[r2SCAN] lutetium cobalt rhodium boride Lu₂Co₃Rh₃B₄ (P2/m): formation energy = -0.60 eV/atom
[r2SCAN] Lu2Fe3Al (P63/mmc): formation energy = -0.20 eV/atom
[r2SCAN] zirconium platinum boride Zr₅Pt₃B (P6₃/mcm): formation energy = -0.93 eV/atom
[PBE] Y3In (Pm-3m): formation energy = -0.28 eV/atom
[r²SCAN+rVV10] sodium chromium bromide Na₅CrBr₈ (Cmmm): formation energy = -1.57 eV/atom
[PBE] neptunium rhodium antimonide NpRh₂Sb₂ (I4/mmm): formation energy = -0.31 eV/atom
[PBE] thulium palladium germanide TmPdGe (Imm2): formation energy = -0.98 eV/atom
[r²SCAN+U] FeZrSbO₆ (P312): formation energy = -2.36 eV/atom
[r2SCAN] Be3P2 (I41/acd): formation energy = -0.33 eV/atom
[PBE] Zr-V-Mo-Sn compound Zr₂V₂MoSn (Cmcm): formation energy = -0.19 eV/atom
[PBE] rubidium sodium iodide RbNa₂I₃ (P3̄m1): formation energy = -1.34 eV/atom
[r²SCAN+rVV10] rubidium silver rhodium bromide Rb₂AgRhBr₆ (P3̄m1): formation energy = -1.11 eV/atom
[r2SCAN] Lu-Cu-Al compound LuCuAl₂ (Cmcm): formation energy = -0.48 eV/atom
[r2SCAN] RbBiClF₆ (Pm): formation energy = -2.10 eV/atom
[r2SCAN] lutetium manganese iron oxide LuMnFeO₄ (Imma): formation energy = -2.48 eV/atom
[r²SCAN+U+rVV10] potassium chromium fluoride KCr₂F₅ (P4/mmm): formation energy = -2.80 eV/atom
[r²SCAN+rVV10] Rb₂Ni₂Br₃Cl₃ (P6₃/mmc): formation energy = -1.41 eV/atom
[r2SCAN] SiB₂O₅ (C2): formation energy = -2.69 eV/atom
[r²SCAN+rVV10] Ba2AuN (R-3m): formation energy = -0.69 eV/atom
[PBE] Eu-Pd-In compound EuPdIn (Pnma): formation energy = -0.73 eV/atom
[r2SCAN] Heusler Pd₂MnGe: formation energy = -0.42 eV/atom
[r²SCAN+U] iron molybdenum fluoride FeMoF₆ (P2/c): formation energy = -2.71 eV/atom
[PBE] monoclinic lithium manganese dioxide (C2/m): formation energy = -1.85 eV/atom; vs experiment: LiMnO2 (Pmmn): formation enthalpy -839.4 kJ/mol, or -2.175 eV/atom (powder, 300 K)
[r2SCAN] AcBC₂N₂ (P2₁/m): formation energy = -0.36 eV/atom